Simulation summary

Q: What does PBEsol+U give for titanium orthosilicate (F-43m, No. 216)?
A: The Hill-averaged shear modulus GH is 25.63 GPa, the Hill Young's modulus EH is 71.61 GPa, the stiffness matrix element C11 is 137.6 GPa, the stiffness matrix element C12 is 104.5 GPa and the stiffness matrix element C44 is 34.37 GPa.

Task: estimate the PBEsol result for WCo2Ni2Si7 (R3m) (+0.5% biaxial strain in the (0001) plane).
Answer: computed Eg 0.00 eV

Q: What does LDA give for simple cubic tin?
A: The Fermi-surface average of vF is 13.87 10⁵ m/s.

Q: What does LDA give for the Co-Pd-Ni compound Co3Pd2Ni2 (R3m, No. 160) ((0001) biaxial strain, ε = +1.6%)?
A: The net spin moment is 1.01 μB/atom.

Q: What does revPBE+D3(BJ)-ATM give for h-scandium nitride (P63/mmc, No. 194)?
A: The computed Eg is 0.47 eV.
Experiment gives ScN (rock salt, Fm-3m) a band gap of 1.2 eV (ARPES).

Task: estimate the PBE+D4 result for the magnesium thallium aluminum iodide Mg2TlAlI8 (Cmmm, No. 65).
Answer: computed Eg 0.30 eV

Task: estimate the MACE-MPA-0 (machine-learned potential) result for Y2ScGaO6 (R3).
Answer: incompressibility 155 GPa

Q: What does PET-MAD-S 1.6 (machine-learned potential) give for TlAgSe (P4/mmm) (at 15 GPa)?
A: The volume is 23.2 A^3/atom.
When TlAgSe (Pnma) at ambient pressure is measured, the volume is 25.11 Å³/atom (diffraction).